First-principles data

According to HISS, a (010)-oriented slab of Sn₄Au (around 12 angstroms thick, outermost tin swapped out for antimony) (remark: doubtful) has a density of states N(E) averaged over approximately E_F ± 0.2 eV of 0.539 states/eV per atom. At the LDA level, AlPt₂Cr (space group P4/mmm, no. 123) (remark: doubtful: it includes the strain energy of another functional's geometry) shows a ΔE_f of -0.49 eV per atom. According to HISS, the wolframite-type magnesium molybdate (001) surface (d_slab = 7.3 Å) has a calculated band gap E_g of 4.81 eV. In experiments on MgMoO4 (C2/m), the optical gap is 4.97 eV (the energy at which the edge's Urbach tails converge, from 100 to 500 K, by optical absorption, on a single crystal). At the r²SCAN level, Cd₄Mg₄S₄Te₃Se (space group I4/mmm, no. 139) (remark: doubtful: the cell and its end members may not have kept one structure) shows a mixing enthalpy with respect to P4/mmm MgCdSSe and P4/mmm MgCdSTe of 7.929 meV atom⁻¹. According to HSE06, the NiEuSi₂ (001) surface (space group Cmcm, no. 63) (d_slab = 6.0 Å) (remark: not the ground state) has a calculated band gap E_g of 0.00 eV. At the MACE-MPA-0 (machine-learned potential) level, Ba4Si2SeS7 (space group P1) shows a VRH shear modulus G of 14.07 GPa, a Hill Young's modulus E_H of 36.37 GPa, a highest zone-center phonon frequency of the computed cell of 511.9 1/cm, a mixing enthalpy with respect to P21/m Ba₂SiSe₄ and P21/m Ba₂SiS₄ of 5.868 meV atom⁻¹, a Poisson's ratio from the Hill-averaged bulk and shear moduli of 0.292 and a longitudinal sound velocity v_l (polycrystalline) of 3.562 km s⁻¹. According to r2SCAN+rVV10, an indium-for-germanium substitution (9-fold site) in Y₅Ge₃ (space group Fmmm, no. 69) (1 out of 12) has a density of states N(E) averaged over approximately E_F ± 0.4 eV of 0.861 states/eV per atom. According to MACE-MPA-0 (machine-learned potential), a gold-for-lead substitution (site 1 of 6) in Pb₆SSe₃Te₂ (space group Pmm2, no. 25) (1 out of 24) has a substitution energy E_sub of 1.25 eV. At the r²SCAN level, an iron-for-nickel substitution in Ni₂B (dinickel boride) (space group I4/mcm, no. 140) (1 out of 16) shows a density of states N(E) averaged over approximately E_F ± 0.4 eV of 0.607 states/eV per atom, a spin polarization ratio near the Fermi energy of -11.34 %, a total magnetic moment per cell of 3.472 Bohr magnetons and a maximum atom-resolved spin moment of 2.615 Bohr magnetons. At the PBEsol level, RaS₂ (space group C2/c, no. 15) shows a volume of 30.5 Å³ per atom. According to PBEsol, ZrTa5Ru6 (space group P2/m) has a compression modulus of 259 GPa. At the DD-RSH-CAM level, AlAgMg₂S₄ (space group I-42m, no. 121) shows a calculated largest energy gap near the Fermi level of 4.366 eV and a calculated gap between the highest occupied and lowest unoccupied levels of 4.366 eV.